{"compound": "Y3InO6", "space_group": "R-3", "method": "r²SCAN", "static permittivity": 11.6}
{"compound": "Fe2GeO4", "space_group": "Fd-3m", "method": "r²SCAN+U, with PBEsol+U's ε∞", "static permittivity": 10.9}
{"compound": "InI7", "space_group": "P-1", "method": "r²SCAN+rVV10", "static permittivity": 14.1}
{"compound": "Sr3MgTa2O9", "space_group": "P-3m1", "method": "r²SCAN", "static permittivity": 42.1, "experimental value": "static permittivity 22 (ceramic, at microwave frequency)"}
{"compound": "Y2ZrO5", "space_group": "Cmcm", "method": "r²SCAN", "static permittivity": 12.2}
{"compound": "thortveitite-type In2Si2O7", "method": "r²SCAN", "static permittivity": 8.7}
{"compound": "La3FeO6", "space_group": "Cmc2_1", "method": "r²SCAN+U, with HSE06's ε∞", "static permittivity": 17.2}
{"compound": "K2MoO4", "space_group": "C2/m", "method": "HSE", "static permittivity": 8.8, "experimental value": "static permittivity 6.37 (at room temperature, by microwave dielectric resonance, on a polycrystal)"}